Calculated properties

Calculations on tetraphosphorus pentasulfide [P21/m] with r²SCAN+D3(BJ) yield an average volume per atom of 22.8 Å³/atom. Measurements on it find a volume of 23.20 Å³/atom (diffraction).
Calculations on Cu1 Mg1 O2 [Cm] with PBE yield a density of states N(E) averaged over approximately EF ± 0.2 eV of 0.677 states/eV per atom, a spin polarization near the Fermi level of -77.56 % and a largest atomic spin magnetic moment of 0.604 μB.
Calculations on Ge1 Si2 [Cm] (+1.5% biaxial strain in the (001) plane, other dimensions held) with GFN1-xTB (tight binding) yield a calculated band gap Eg of 0.39 eV.
Calculations on rhombohedral double perovskite Ba2BiTaO6 (-2% biaxial strain in the (0001) plane) with vdW-DF2 yield a calculated minimum direct band gap of 2.816 eV. When Ba2BiTaO6 (R-3) is measured, the band gap is 3.2 eV (film, 40 nm, optical absorption).
With PBE, we obtain for O5 Sn1 W1 [Pmm2] a ρ_calc of 6.777 g/cm3, a mean distance to the closest neighbouring atom of 1.877 Å, a lattice constant a of 3.838 Å, a b lattice parameter of 7.831 Å, a length of lattice vector c of 6.237 Å and a mean bond length between the Sn site and its 5 nearest neighbours of 2.058 Å.
Calculations on Al2 Ga3 N6 Sc1 [P3m1] with PBE yield a lattice constant a of 3.230 Å, a length of lattice vector c of 15.73 Å, a ρ_calc of 4.583 g/cm3, a mean distance to the closest neighbouring atom of 1.950 Å, a shortest Ga nearest-neighbour distance of 1.965 Å and a longest Ga bond length in the first coordination shell of 1.990 Å.
Calculations on As1 In2 Sb1 [P-4m2] with PBE yield an E_f of -0.16 eV per atom.
Calculations on Mn2 P2 S3 Se3 [Cm] with rev-vdW-DF2 yield a largest atomic spin magnetic moment of 4.142 μB. Experiment gives MnPS1.5Se1.5 (alloy, layered rhombohedral, MnPSe3 type, R-3) an ordered moment of 4.37 μB (for Mn, 15 K, neutron magnetic PDF).
With PBEsol, we obtain for Ba1 O9 Ru3 Sr2 [P4/mmm] (-1.6% biaxial strain in the (100) plane) an average volume per atom of 12.1 Å³/atom.
With PBE, we obtain for La1 Na1 O12 Sr2 Ti4 [P-42m] (+1.6% biaxial strain in the (001) plane) an average volume per atom of 12.3 Å³/atom.
With PBEsol, we obtain for I2 Nb1 Se16 Ta3 [F222] (+1% uniaxial strain along [001]) a lattice constant a of 12.75 Å, a b lattice parameter of 13.28 Å, a length of lattice vector c of 13.51 Å, a ρ_calc of 6.251 g/cm3, a mean distance to the closest neighbouring atom of 2.523 Å and a shortest Ta nearest-neighbour distance of 2.581 Å.
Calculations on Cd5 Mg1 S3 Se3 [P3m1] with PBEsol yield an average volume per atom of 26.1 Å³/atom.
With HSE06@PBE, we obtain for Al1 Ga1 In2 P4 [P-4m2] a calculated minimum direct band gap of 2.054 eV.
With MACE-MPA-0 (machine-learned potential), we obtain for As2 Ga1 In2 P1 [Imm2] an average volume per atom of 26.6 Å³/atom.
With RPBE, we obtain for inverse trirutile Cr2WO6 [P42/mnm] (no spin) (remark: doubtful: it includes the strain energy of another functional's geometry) an energy referenced to the state obtained from a ferromagnetic (FM) initial guess of 1041 meV per Cr atom.
Calculations on an atomically thin sheet of tin disulfide (+3% biaxial strain in its plane) with TPSS (remark: without LO-TO splitting) yield a highest Γ-point phonon frequency of 336 cm⁻¹.
Calculations on Co1 Fe2 Pd1 [P4/mmm] with LDA yield a net magnetization of 1.88 μ_B/atom.
With PBEsol, we obtain for beta-lithium phosphate [Pmn21] (+0.8% uniaxial strain along [001]) a me* of 0.61 m₀.
Calculations on Cd2 Te3 Zn1 [Imm2] with PBE yield a harmonic mean of the directional hole effective masses of 0.146 m₀.
With rVV10, we obtain for Ge1 N8 Si4 Sn1 [Pm] (+3% uniaxial strain along [001]) a calculated minimum direct band gap of 2.531 eV.
Calculations on germanium-I with PBEsol yield a Voigt–Reuss–Hill shear modulus of 45.83 GPa, an E_VRH of 112.0 GPa, a c11 of 112.7 GPa, a c12 of 44.46 GPa, a c44 of 55.84 GPa and a Poisson's ratio (Voigt–Reuss–Hill average) of 0.222. Measurements on Ge (Fd-3m) find a shear modulus of 54.5 GPa (isotropic aggregate from single-crystal elastic constants), a Young's modulus of 128 GPa, a C11 of 129 GPa (single crystal, 300 K), a C12 of 48 GPa (single crystal, 300 K), a C44 of 67.7 GPa (diamond structure, 298 K) and a Poisson's ratio of 0.27 (diamond, 300 K).
With PBE, we obtain for Nb1 O4 Ti1 [I-4m2] (-0.8% biaxial strain in the (001) plane) a net magnetization of 0.11 μ_B/atom.
With PBE, we obtain for alpha-zirconium monosilicide a ρ_calc of 5.577 g/cm3, a mean distance to the closest neighbouring atom of 2.610 Å, a lattice constant a of 7.018 Å, a b lattice parameter of 3.804 Å, a length of lattice vector c of 5.322 Å and a mean bond length between the Zr site and its 7 nearest neighbours of 2.793 Å. In experiments on ZrSi (Pnma), the density is 5.66 g/cm³ (FeB type) and a = 6.993, b = 3.784, c = 5.3 Å (powder, Debye-Scherrer XRD, on the paper's own axes).
Calculations on Ag1 Cl2 Na1 [P4/mmm] with PBEsol (remark: without LO-TO splitting) yield a highest Γ-point phonon frequency of 219 cm⁻¹.